Computed values

Formula; Symmetry; System; Functional; Calculated energy gap [eV]; experiment
antifluorite K2Te; -; uniaxial ε_[001] = +2%, ε_⊥ = 0; HSE06@PBE; 2.79; -
ordered Ga0.25Al0.75N; #115; uniaxial ε_[001] = +3%, ε_⊥ = 0; HSE06@PBE; 4.43; Ga0.25Al0.75N (alloy, wurtzite, P63mc): band gap = 5.25 eV (film, 300 K, deep-UV photoluminescence)